Simulation summary

* Mo$_{2}$WGeSi$_{5}$ [Cm, monoclinic], uniaxially strained by -2.4% along [010]: WC density of states within about 0.2 eV of the Fermi level 0.099 states/eV per atom
* VTiC$_{2}$ [R-3m, rhombohedral], +2% (11-20) biaxial strain: WC density of states within about 0.2 eV of the Fermi level 0.443 states/eV per atom, mean Fermi velocity 3.873 10⁵ m/s
* SiSn [Cm], -3% uniaxial strain along [010], other dimensions held: PBE density of states within about 0.2 eV of the Fermi level 0.095 states/eV per atom
* NiNbGe$_{2}$Si$_{2}$ [C2, monoclinic]: PBE density of states within about 0.2 eV of the Fermi level 0.692 states/eV per atom
* layered perovskite MoSr$_{2}$O$_{4}$: WC density of states within about 0.2 eV of the Fermi level 0.354 states/eV per atom
* CuAu$_{2}$Co [C2/m, monoclinic]: RPBE density of states within about 0.2 eV of the Fermi level 0.955 states/eV per atom, mean Fermi velocity 2.754 10⁵ m/s, spin polarisation near the Fermi level -71.38 %, shear modulus (Hill average) 34.32 GPa, Young's modulus (Hill average) 95.27 GPa, largest spin moment on one atom 1.861 μB
* RuAl [P-6m2]: LDA density of states within about 0.2 eV of the Fermi level 0.535 states/eV per atom, mean Fermi velocity 6.131 10⁵ m/s
* NiCo [R-3m, rhombohedral]: WC density of states within about 0.2 eV of the Fermi level 1.079 states/eV per atom, mean Fermi velocity 3.483 10⁵ m/s, spin polarisation near the Fermi level -71.26 %, largest spin moment on one atom 1.628 μB [experiment: NiCo (Fm-3m): ordered moment = 1.8 μB (for Co, neutron diffraction)]
* PdAuPb8 [C222], on the lattice of PdAuSn8: PBE (remark: doubtful) density of states within about 0.2 eV of the Fermi level 0.487 states/eV per atom
* Pb2TiTaO6 [P4/mmm]: AM05 density of states within about 0.2 eV of the Fermi level 0.291 states/eV per atom
* Cs$_{4}$Si$_{3}$Se$_{3}$ [Fmm2, orthorhombic], keeping the Cs$_{4}$Si$_{3}$Te$_{3}$ lattice: r2SCAN density of states within about 0.2 eV of the Fermi level 0.305 states/eV per atom
* RuO$_{2}$ [P4$_{2}$/mnm, tetragonal]: r2SCAN density of states within about 0.2 eV of the Fermi level 0.492 states/eV per atom
* Cr3RuCN3 [P3m1]: PBEsol density of states within about 0.2 eV of the Fermi level 0.690 states/eV per atom
* LaCoO2Se [Pmm2], on the lattice of LaCoO2S: LDA+U density of states within about 0.2 eV of the Fermi level 0.410 states/eV per atom
* NiRuGe$_{2}$ [P2$_{1}$, monoclinic]: PBEsol (remark: doubtful) density of states within about 0.2 eV of the Fermi level 0.194 states/eV per atom
* SnAuAg$_{2}$ [P3m1, trigonal], +1% (0001) biaxial strain: RPBE (remark: doubtful) density of states within about 0.2 eV of the Fermi level 0.340 states/eV per atom
* PtTe [R-3m]: r2SCAN+rVV10 density of states within about 0.2 eV of the Fermi level 0.458 states/eV per atom, mean Fermi velocity 8.578 10⁵ m/s
* Mn2Au [I4/mmm]: PBE (remark: not the ground state) density of states within about 0.2 eV of the Fermi level 0.658 states/eV per atom, mean Fermi velocity 4.170 10⁵ m/s, spin polarisation near the Fermi level -8.37 %, largest spin moment on one atom 3.354 μB [experiment: ordered moment = 4 μB (for Mn, roughly, by neutron diffraction, on a powder)]
* CuCoGeSi [Pmc2$_{1}$, orthorhombic], uniaxially strained by +1.2% along [010]: AM05 density of states within about 0.2 eV of the Fermi level 0.320 states/eV per atom, energy relative to the unstrained cell 0.708 meV/atom, uniaxial stress, positive in tension 1.577 GPa
* TaGe [F-43m]: LDA (VWN) density of states within about 0.2 eV of the Fermi level 0.885 states/eV per atom, mean Fermi velocity 3.616 10⁵ m/s
* PbSi$_{3}$C$_{2}$Ge$_{2}$ [Cm, monoclinic], +1% (001) biaxial strain: PBEsol density of states within about 0.2 eV of the Fermi level 0.266 states/eV per atom, energy relative to the unstrained cell 1.853 meV/atom, mean in-plane stress, positive in tension 1.686 GPa
* AlB2 [P6/mmm], +2.25% biaxial strain in the (10-10) plane: WC (remark: doubtful) density of states within about 0.2 eV of the Fermi level 0.132 states/eV per atom
* MgCu2-type Al$_{2}$Sr: r2SCAN density of states within about 0.2 eV of the Fermi level 0.441 states/eV per atom
* SnPt$_{2}$ [P6$_{3}$/mmc, hexagonal], P = 20 GPa: r2SCAN density of states within about 0.2 eV of the Fermi level 0.365 states/eV per atom